Simulation summary

Compound	Symmetry	Theory	Remark	Result	observed
MnC4H2N8·6H2O	P-1, No. 2	r²SCAN+rVV10	the magnetic order is undecided	largest atom-resolved magnetic moment 4.17 Bohr magnetons; magnetization 0.19 T; energetic preference for ferromagnetism over the lowest-lying alternative ordering -1 meV per magnetic atom	-
GdPdZn<sub>2</sub>	Cmcm, No. 63	r²SCAN	the magnetic order is undecided	largest atom-resolved magnetic moment 7.08 Bohr magnetons; magnetization 0.00 T; abs(P(E<sub>F</sub>)) 0.00 %; energetic preference for ferromagnetism over the lowest-lying alternative ordering -3 meV per magnetic atom	-
Ba<sub>2</sub>Ir<sub>3</sub>O<sub>8</sub>	C2/m, No. 12	r²SCAN	-	largest atom-resolved magnetic moment 0.29 Bohr magnetons; magnetization 0.00 T	-
MnVO<sub>4</sub>	Imma, No. 74	r²SCAN+U	-	largest atom-resolved magnetic moment 3.28 Bohr magnetons; magnetization 0.00 T; energetic preference for ferromagnetism over the lowest-lying alternative ordering -36 meV per magnetic atom	-
CaMn<sub>6</sub>GaGe<sub>5</sub>	P-6m2, No. 187	r²SCAN	-	largest atom-resolved magnetic moment 3.41 Bohr magnetons; magnetization 0.00 T; abs(P(E<sub>F</sub>)) 0.00 %; energetic preference for ferromagnetism over the lowest-lying alternative ordering -66 meV per magnetic atom	-
Rb<sub>6</sub>Au<sub>2</sub>Se	Immm, No. 71	r²SCAN+rVV10	the magnetic order is undecided	largest atom-resolved magnetic moment 0.05 Bohr magnetons; magnetization 0.04 T; abs(P(E<sub>F</sub>)) 16 %	-
NaFeTi3O8	Cm	r²SCAN+U	-	largest atom-resolved magnetic moment 3.88 Bohr magnetons; magnetization 0.00 T; energetic preference for ferromagnetism over the lowest-lying alternative ordering -94 meV per magnetic atom	-
BaCo<sub>2</sub>(AsO<sub>4</sub>)<sub>2</sub>	R-3, No. 148	r²SCAN	the magnetic order is undecided	largest atom-resolved magnetic moment 2.58 Bohr magnetons; magnetization 0.41 T; energetic preference for ferromagnetism over the lowest-lying alternative ordering -1 meV per magnetic atom	ordered moment = 2.5 μB (single crystal, for Co, 1.8 K, VSM)
Ni3Ir13	Amm2	r²SCAN	-	largest atom-resolved magnetic moment 0.83 Bohr magnetons; magnetization 0.00 T; abs(P(E<sub>F</sub>)) 0.00 %; energetic preference for ferromagnetism over the lowest-lying alternative ordering -8.4 meV per magnetic atom	-
MgCr<sub>3</sub>VS<sub>8</sub>	R3m, No. 160	HSE	-	largest atom-resolved magnetic moment 2.80 Bohr magnetons; magnetization 0.43 T; energetic preference for ferromagnetism over the lowest-lying alternative ordering 10 meV per magnetic atom	-
Y166 (YMn6Sn6)	No. 191	r²SCAN	the magnetic order is undecided	largest atom-resolved magnetic moment 3.73 Bohr magnetons; magnetization 0.95 T; abs(P(E<sub>F</sub>)) 39 %; energetic preference for ferromagnetism over the lowest-lying alternative ordering 0.0 meV per magnetic atom	ordered moment = 2.25 μB (for Mn, 2 K, neutron diffraction)
MnSnTeO<sub>6</sub>	P321, No. 150	r²SCAN+U	the magnetic order is undecided	largest atom-resolved magnetic moment 4.23 Bohr magnetons; magnetization 0.18 T; energetic preference for ferromagnetism over the lowest-lying alternative ordering -4 meV per magnetic atom	ordered moment = 5.1 μB (chiral trigonal, MnSb2O6 type, for Mn, 3 K, neutron powder diffraction), saturation moment per atom = 0.5444 μB (chiral trigonal, MnSb2O6 type, powder, 2.5 K, pulsed-field magnetisation)
Co<sub>2</sub>(AsO<sub>4</sub>)Cl	P2<sub>1</sub>/m, No. 11	r²SCAN	-	largest atom-resolved magnetic moment 2.53 Bohr magnetons; magnetization 0.00 T; energetic preference for ferromagnetism over the lowest-lying alternative ordering -21 meV per magnetic atom	-
Na6Cu9(PO4)8	P-1	r²SCAN+U	the magnetic order is undecided	largest atom-resolved magnetic moment 0.74 Bohr magnetons; magnetization 0.02 T; energetic preference for ferromagnetism over the lowest-lying alternative ordering -6 meV per magnetic atom	-
ZrVGe	I4/mmm, No. 139	r²SCAN	-	largest atom-resolved magnetic moment 1.26 Bohr magnetons; magnetization 0.00 T; abs(P(E<sub>F</sub>)) 0.00 %; energetic preference for ferromagnetism over the lowest-lying alternative ordering -48 meV per magnetic atom	-
Fe<sub>2</sub>Ni	P-3m1, No. 164	r²SCAN	-	largest atom-resolved magnetic moment 2.92 Bohr magnetons; magnetization 2.14 T; abs(P(E<sub>F</sub>)) 72 %; energetic preference for ferromagnetism over the lowest-lying alternative ordering 58 meV per magnetic atom	-
BaGdZn<sub>2</sub>Ge<sub>2</sub>	P-3m1, No. 164	r²SCAN	-	largest atom-resolved magnetic moment 7.20 Bohr magnetons; magnetization 0.64 T; abs(P(E<sub>F</sub>)) 40 %; energetic preference for ferromagnetism over the lowest-lying alternative ordering 13 meV per magnetic atom	-
Ca2RuO4	P21/c	r²SCAN	-	largest atom-resolved magnetic moment 1.12 Bohr magnetons; magnetization 0.27 T; abs(P(E<sub>F</sub>)) 100 %; energetic preference for ferromagnetism over the lowest-lying alternative ordering 6 meV per magnetic atom	Ca2RuO4 (Pbca): ordered moment = 1.3 μB (for Ru, by neutron diffraction, on a powder)
NiTaO<sub>4</sub>	I4<sub>1</sub>md, No. 109	r²SCAN+U	-	largest atom-resolved magnetic moment 1.17 Bohr magnetons; magnetization 0.18 T; energetic preference for ferromagnetism over the lowest-lying alternative ordering 38 meV per magnetic atom	-
Cu<sub>2</sub>FeO<sub>4</sub>	Imma, No. 74	r²SCAN+U	-	largest atom-resolved magnetic moment 3.98 Bohr magnetons; magnetization 0.00 T; energetic preference for ferromagnetism over the lowest-lying alternative ordering -35 meV per magnetic atom	-
Nb3MoO6	P1	r²SCAN+U	-	largest atom-resolved magnetic moment 1.18 Bohr magnetons; magnetization 0.00 T; abs(P(E<sub>F</sub>)) 0.00 %	-
Sr<sub>3</sub>V<sub>2</sub>O<sub>7</sub>	I4/mmm, No. 139	r²SCAN+U	-	largest atom-resolved magnetic moment 0.76 Bohr magnetons; magnetization 0.00 T; energetic preference for ferromagnetism over the lowest-lying alternative ordering -2 meV per magnetic atom	-
Co<sub>2</sub>FeGa	Fm-3m, No. 225	r²SCAN	-	largest atom-resolved magnetic moment 2.95 Bohr magnetons; magnetization 1.32 T; abs(P(E<sub>F</sub>)) 6 %	saturation moment per atom = 1.26 μB
Ti<sub>2</sub>IrAl<sub>3</sub>	P6<sub>3</sub>/mmc, No. 194	r²SCAN	-	largest atom-resolved magnetic moment 0.91 Bohr magnetons; magnetization 0.29 T; abs(P(E<sub>F</sub>)) 30 %; energetic preference for ferromagnetism over the lowest-lying alternative ordering 24 meV per magnetic atom	-